First-principles data

With rev-vdW-DF2, we obtain for tin(II) oxide in Pmn21, orthorhombic a volume of 19 Å³ per atom. As measured, SnO (P4/nmm) has a volume of 17.48 Å³/atom (diffraction).